Within GGA-PBEsol, WN [P63/mmc] is found to have a mean atomic volume of 9.9 Å³ per atom. When WN (P-6m2) is measured, the volume is 10.23 Å³/atom (diffraction).
Within LAK, Ti3Zn2Al [No. 123] is found to have a mean atomic volume of 16.1 Å³ per atom.
Within r2SCAN+D3(BJ), BiSbS2Te [No. 10] is found to have a bulk modulus K of 34 GPa.
Within MACE-MPA-0 (machine-learned potential), Hf3Si4C7 [No. 160] is found to have a formation enthalpy of -0.06 eV atom⁻¹.
Ag2InScO4 [No. 164] was studied in r²SCAN (remark: doubtful), where its hole conductivity effective mass (directional harmonic mean) equals 0.775 mₑ.
Within vdW-DF3-opt2, LaMo2Ga2C [P4/mmm] is found to have a formation enthalpy of -0.39 eV atom⁻¹.
Within DFT-LDA, BaPt2In2 [No. 139] is found to have a near-Fermi-level density of states (DOS, window half-width ≈ 0.2 eV) of 0.588 states/eV per atom.
lithium cyanide [No. 62] was studied in r²SCAN, where its mean atomic volume equals 17.5 Å³ per atom. Measurements on it find a volume of 17.69 Å³/atom (diffraction).
Sc2Cu2Zn [No. 71] was studied in r2SCAN+rVV10 (remark: doubtful: it includes the strain energy of another functional's geometry), where its formation enthalpy equals -0.29 eV atom⁻¹.
Mg2ZnO3 [Immm] was studied in DD-RSH-CAM, where its calculated Eg^dir equals 6.830 eV.
ordered Li0.5K0.5AlS2 [No. 82] was studied in DSH, where its calculated energy band gap equals 5.56 eV.
Cd3SnS3Se [No. 160] (in the Pb3SnS3Se lattice) was studied in GGA-PBEsol, where its calculated Eg^dir equals 0.521 eV.
TiMoGe2Si2 [No. 38] was studied in r²SCAN, where its mean atomic volume equals 14.5 Å³ per atom.
Zr3Te [No. 223] (in the Ti3Te lattice) was studied in HSE, where its near-Fermi-level density of states (DOS, window half-width ≈ 0.2 eV) equals 0.831 states/eV per atom.
ordered Ba0.8Sr0.2Te [No. 166] (uniaxial strain ∥ [0001]: +2.4%) was studied in rev-vdW-DF2, where its calculated energy band gap equals 1.45 eV.
Ca3In3S3I2Cl [No. 8] was studied in LAK (remark: doubtful), where its electron effective mass m* equals 1.09 mₑ.
Within GGA-PBEsol, Sr2AuO2I [R-3m] is found to have a mean atomic volume of 24.1 Å³ per atom.
Within HSE06+D3(BJ), YHgNS [No. 166] is found to have a formation enthalpy of -0.65 eV atom⁻¹.
Within r²SCAN, TiVGe [No. 139] is found to have a ρ × λ parallel to the c axis of 15.47 10⁻¹⁶ Ω m² and an energy relative to the P4/nmm phase of 0.33 meV/atom.
Cs2NaAsBr2Cl4 [No. 139] was studied in DFT-LDA (remark: doubtful: the cell and its end members may not have kept one structure), where its enthalpy of mixing ΔH_mix from the Fm-3m end members Cs2NaAsBr6 and Cs2NaAsCl6 equals 5.974 meV/atom.
Within MS2, ZnAg3 [Pm-3m] is found to have a near-Fermi-level density of states (DOS, window half-width ≈ 0.2 eV) of 0.269 states/eV per atom and an average band velocity magnitude at EF of 12.23 10⁵ m/s.
MgCd3Se4 [P-42m] (on the lattice of MnCd3Se4) was studied in GGA-PBEsol, where its calculated energy band gap equals 1.04 eV.
ordered Mg0.5Cd0.25Zn0.25O [No. 121] ((001) biaxial strain, ε = +1.6%) was studied in r2SCAN+D3(BJ), where its static εr equals 7.3.
CaNi2InZn2 [P-3m1] was studied in GGA-PBEsol, where its formation enthalpy equals -0.19 eV atom⁻¹.
Within PET-MAD-S 1.6 (machine-learned potential), D022 TaPd3 [I4/mmm] (+1.2% uniaxial strain along [100]) (remark: without LO-TO splitting) is found to have a highest-frequency Γ mode without LO–TO splitting of 209 cm^-1.
Nb10AgAu [No. 12] was studied in r²SCAN, where its lowest zone-centre optic mode frequency (negative when imaginary) equals 27.25 cm^-1.
Zr2Mo3Ir [No. 166] was studied in PET-MAD-S 1.6 (machine-learned potential), where its lowest zone-centre optic mode frequency (negative when imaginary) equals 87.27 cm^-1.
Al2NP [No. 156] was studied in vdW-DF2, where its formation enthalpy equals -0.99 eV atom⁻¹.
Within PBEsol+D3, ordered Cd0.6Hg0.4S [No. 160] (uniaxial ε_[0001] = -3%, ε⊥ = 0) is found to have an energy difference ΔE with respect to the unstrained lattice of 6.538 meV/atom and a uniaxial stress (+ tensile, − compressive) of -2.857 GPa.
infinite-layer SrCuO2 [P4/mmm] (+2.4% uniaxial strain along [110]) was studied in MACE-MPA-0 (machine-learned potential), where its energy difference ΔE with respect to the unstrained lattice equals 5.790 meV/atom and its uniaxial stress (+ tensile, − compressive) equals 5.651 GPa.
Within vdW-DF-cx, Rh2Pt [No. 71] is found to have a near-Fermi-level density of states (DOS, window half-width ≈ 0.2 eV) of 1.640 states/eV per atom, an average band velocity magnitude at EF of 3.930 10⁵ m/s, an intraband plasma frequency ωp (isotropic average) of 8.751 eV and a product of resistivity and electron mean free path, averaged over directions of 3.439 10⁻¹⁶ Ω m².
Within r²SCAN, Hf2C [No. 166] is found to have a mean atomic volume of 16.3 Å³ per atom.